DFT results

When tetragonal AgCuZn₂ (space group I4̄m2) is calculated with DFT (r2SCAN), the average DOS within approximately ±0.4 eV of the Fermi level is 0.218 states/eV per atom.

We ran TM on a neutral P-on-In antisite in Pt4InP (space group P4/mmm) (24-atom cell) and found that its average DOS within approximately ±0.4 eV of the Fermi level is 0.347 states/eV per atom.

We ran DFT (PBEsol) on trigonal La₂Au₆Al (space group P3̄m1) and found that its lowest zone-centre optic mode frequency (negative when imaginary) is 43.73 cm^-1.

When the Zn_Te× defect (site 4 of 8) in triclinic ordered Hg₀.₆₂₅Zn₀.₃₇₅Te (space group P1) (cell size N_atoms = 32) is calculated with DFT (r2SCAN), the average nearest-neighbor outward relaxation at the defect site is -0.002 angstrom and the largest displacement magnitude among host-lattice atoms is 0.593 angstrom.

When CoPt3CuNi3 (space group C2) is calculated with hybrid DFT (HSE06), the theoretical bandgap is 0.00 eV.

When the V_Ga× defect (5-fold site) in cubic Y₄FeGa₁₂ (space group Im3̄m) (relative to the pure elements, supercell of 34 atoms) is calculated with DFT (PBEsol) (remark: doubtful), the E_form is 1.89 eV.

We ran r2SCAN+SOC on the V_Ga× defect in rhombohedral Ba₄Ag₂Ga (space group R3̄m) (cell size N_atoms = 28) and found that its average DOS within approximately ±0.4 eV of the Fermi level is 0.769 states/eV per atom.

When the (111) cubic CrCo₃ surface (space group Pm3̄m) (film thickness 6.0 Å) is calculated with PET-OMat-S (machine-learned potential), the surface formation energy is 2.50 J m⁻².

We ran rev-vdW-DF2 on the (010) monoclinic CaMg₅Sn₆ surface (space group C2/m) (film thickness 7.2 Å) and found that its electron work function is 4.22 eV.

When the (001) tetragonal TaNb₂ surface (space group I4/mmm) (film thickness 19.7 Å) is calculated with MS-PBEl, the average DOS within approximately ±0.2 eV of the Fermi level is 1.247 states/eV per atom.

We ran DFT (PBEsol) on Fe6Nb6SO23 (space group P1) (remark: not the ground state) and found that its lattice parameter along the a axis is 7.768 angstrom, its lattice constant b is 7.955 angstrom and its lattice parameter c is 8.507 angstrom.

We ran optB88-vdW on orthorhombic Nb₆Ag₃Hg (space group Amm2) and found that its average DOS within approximately ±0.4 eV of the Fermi level is 0.627 states/eV per atom.

We ran DFT (PBEsol) on the Ni_Sb× defect (4-fold site) in tetragonal Sr₂Ni₄SnSb₃ (space group P4̄m2) (cell size N_atoms = 30) and found that its average DOS within approximately ±0.4 eV of the Fermi level is 0.680 states/eV per atom.

We ran hybrid DFT (HSE06) on PbHfO3 (space group C2/m) and found that its atomic volume is 15.3 Å3/atom. Experimentally, PbHfO3 (Pbam) has a volume of 14.10 Å³/atom (100 K, diffraction).

When the (101̄0) hexagonal La₂PtAs₂ surface (space group P6₃/mmc) (film thickness 11.3 Å) is calculated with GAM, the electron work function is 3.04 eV.

We ran mBEEF on the (112̄0) hexagonal ScAuGa surface (space group P6₃/mmc) (film thickness 8.8 Å) and found that its electron work function is 4.52 eV.

We ran hybrid DFT (HSE06) on the Ca_Sc defect (site 2 of 4) in rhombohedral Sr₃Sc₄O₉ (space group R3) (1 out of 8) (remark: doubtful: it includes the strain energy of another functional's geometry) and found that its substitution energy E_sub is 4.78 eV.

When the V_F× defect in trigonal Cs₃H₂F (space group P3̄m1) (relative to the pure elements, supercell of 24 atoms) is calculated with DFT (PBEsol), the E_form is 5.82 eV.

We ran DD-r2SCANH on the Mg_Bi defect (site 2 of 2) in monoclinic SrBi₂O₄ (space group C2/m) (1 out of 8) (remark: doubtful) and found that its theoretical widest band gap in the vicinity of the Fermi level is 3.104 eV.

We ran hybrid DFT (HSE06) on the (101̄0) trigonal PtCu₂ surface (space group P3̄m1) (film thickness 6.9 Å) and found that its average DOS within approximately ±0.2 eV of the Fermi level is 0.337 states/eV per atom.

When the Zr_Ta defect in cubic Ta₃Ru (space group Pm3̄n) (1 out of 24) is calculated with hybrid DFT (HSE06), the substitution energy E_sub is 0.57 eV.

When the (001) orthorhombic Y₂GeSb surface (space group Cmcm) (film thickness 8.2 Å) is calculated with SG4, the theoretical bandgap is 0.00 eV.

We ran DFT (r2SCAN) on the Pb_In defect in tetragonal MgLaZn₂In (space group I4̄m2) (1 out of 5) and found that its lattice parameter along the a axis is 4.425 angstrom, its lattice parameter c is 11.54 angstrom, its average distance from the dopant site to its 4 nearest neighbors is 2.829 angstrom and its volume change per atom is 0.471 %.

When the Au_Mg defect (site 1 of 2) in triclinic MgS₂O₇ (space group P1̄) (1 out of 4) is calculated with PBEsol+D3, the net spin magnetization integrated over the cell is 1 μB and the largest atomic spin magnetic moment is 0.558 μB.

When the Mn_Fe defect (site 1 of 3) in monoclinic Fe₃Co₅Ni₂ (space group Cm) (1 out of 9) is calculated with DFT (r2SCAN), the average DOS within approximately ±0.4 eV of the Fermi level is 0.850 states/eV per atom, the spin polarization around the Fermi energy is -68.83 %, the net spin magnetization integrated over the cell is 54.59 μB and the largest atomic spin magnetic moment is 3.172 μB.

We ran hybrid DFT (HSE06) on the (110) tetragonal Hf₅Fe₄Zn surface (space group P4/mmm) (film thickness 6.6 Å) and found that its theoretical bandgap is 0.00 eV.

We ran HSE03 on the (101) tetragonal WPt₅Zn₄ surface (space group P4/mmm) (film thickness 11.0 Å) (remark: doubtful: it includes the strain energy of another functional's geometry) and found that its surface formation energy is 2.01 J m⁻².

We ran vdW-DF2 on trigonal Sc₃Cu₂Zn (space group P3̄m1) and found that its average DOS within approximately ±0.4 eV of the Fermi level is 0.964 states/eV per atom.

When monoclinic Ti₂Pt₃Zn (space group C2/m) is calculated with SOGGA, the theoretical bandgap is 0.00 eV.

We ran DFT (r2SCAN) on the Nᵢ× defect in tetragonal CaGa₂SiN₄ (space group I4̄2m) (relative to the pure elements, supercell of 32 atoms) and found that its E_form is 3.68 eV.

We ran DFT (PBEsol) on the (110) tetragonal Ti₃Pt₅ surface (space group P4/mmm) (film thickness 4.7 Å) and found that its average DOS within approximately ±0.2 eV of the Fermi level is 0.857 states/eV per atom.

When the Gd_La defect in monoclinic BaLaAlS₄ (space group P2₁/m) (1 out of 4) is calculated with DFT (r2SCAN), the net spin magnetization integrated over the cell is 7 μB and the largest atomic spin magnetic moment is 7.011 μB.